Calculated properties

r2SCAN+rVV10 gives BCsNa2P2 [I4/mmm] an energy of formation of -0.5 eV/atom.
r2SCAN gives N2SiSr [Cmce] an energy of formation of -1.4 eV/atom.
PBEsol gives Au4BaMg2Si2 [P4/mmm] an energy of formation of -0.6 eV/atom.
Measurements on Pb2SiO4 (phase not stated) find a formation enthalpy of -326 kcal/mol. r2SCAN gives Pb2SiO4 (dilead silicate) [C2] an energy of formation of -2.0 eV/atom.
r2SCAN predicts that CaMnCdP2 [P3m1] has an energy of formation of -0.8 eV/atom.
r2SCAN+rVV10 gives Na2Si3O7 (disodium trisilicate) [Cmc2_1] an energy of formation of -2.8 eV/atom.
r2SCAN gives LaRuSn [Pnma] an energy of formation of -0.6 eV/atom.
r2SCAN predicts that CaHSn [P4/nmm] has an energy of formation of -0.6 eV/atom.
r2SCAN+rVV10 predicts that ordered CsSb0.25P0.75 [Pmmm] has an energy of formation of -0.5 eV/atom.
r2SCAN+rVV10 predicts that GaInS3 [R3m] has an energy of formation of -0.8 eV/atom.
optB86b-vdW gives NaSnN [P63mc] an energy of formation of -0.2 eV/atom.
As measured, Pd3Si (Pnma) has a formation enthalpy of -253 kJ/mol (298 K). r2SCAN gives Pd3Si [I4/mcm] an energy of formation of -0.5 eV/atom.
r2SCAN+rVV10 gives Cl2PbTe2Tl [P-1] an energy of formation of -0.8 eV/atom.
As measured, SnSe (Pnma) has a formation enthalpy of -88.7 kJ/mol. HSE06+D3 predicts that SnSe [Pnma] has an energy of formation of -0.5 eV/atom.
In experiments on Tl2Te3 (C2/c), the formation enthalpy is -90.2 kJ/mol, or -0.187 eV per atom (at 298 K, by electromotive force measurements). r2SCAN+rVV10 predicts that Tl2Te3 (dithallium tritelluride) [C2/c] has an energy of formation of -0.2 eV/atom.
r2SCAN+rVV10 predicts that fcc elemental gallium has an energy of formation of 0.1 eV/atom.
Measurements on ZrBr2 (phase not stated) find a formation enthalpy of -96.7 kcal/mol (298 K). r2SCAN+rVV10 predicts that ZrBr2 (zirconium(II) bromide) [Pmn2_1] has an energy of formation of -1.5 eV/atom.
r2SCAN+rVV10 predicts that BCaF5 [C2/c] has an energy of formation of -3.6 eV/atom.
r2SCAN+rVV10 predicts that AgAuTe4 [P2/c] has an energy of formation of -0.1 eV/atom.
r2SCAN predicts that BrClZr [C2/m] has an energy of formation of -1.7 eV/atom.
In experiments on CdS (P63mc), the formation enthalpy is -34 kcal/mol. HSE06+D3 predicts that CdS (cadmium monosulfide) [P3m1] has an energy of formation of -0.7 eV/atom.
r2SCAN predicts that ordered Hg0.5Zn1.5GeS4 [C2] has an energy of formation of -0.6 eV/atom.
r2SCAN predicts that Hg7I2Te6 [Imm2] has an energy of formation of -0.2 eV/atom.
r2SCAN gives AsNbSe [Immm] an energy of formation of -0.7 eV/atom.